DFT results

Compound, Space group, System, experiment, Method, Calculated band gap [eV]
ordered Mg₀.₈Cd₀.₂S, I-4m2, "(100)-oriented surface, film thickness 8.1 Å", -, hybrid DFT (HSE06), 3.69
α-tin monoxide, P4/nmm, "2D sheet, 2 ML", "SnO (P4/nmm): optical gap = 4.2 eV (nanostructure, 1 layer, electron energy-loss onset)", DFT (LDA), 1.17
α-titanium, P6₃/mmc, "(0001)-oriented surface, film thickness 20.9 Å", "bulk Ti (P63/mmc): band gap = 0 eV (a metal, no gap)", DFT-PBE, 0.00
CuPt-ordered In₀.₅Al₀.₅P, -, "(11-20)-oriented surface, film thickness 6.0 Å", "In0.5Al0.5P (alloy, F-43m): smallest direct gap = 2.69 eV (film, 5 K)", AM05, 0.53
wurtzite magnesium oxide, P6₃mc, "(10-10)-oriented surface, film thickness 8.6 Å", "bulk MgO (phase not stated): band gap = 7.8 eV (bulk value, approximate)", DFT (r2SCAN), 3.48
As3N5, Imm2, -, -, GLLB-SC, 2.17
Mn₃Sn, P6₃/mmc, "(0001)-oriented surface, film thickness 6.4 Å", -, DFT-PBE, 0.00
B₄N₃P, R-3m, "2D sheet, 2 ML", -, PBE+D3(BJ), 2.80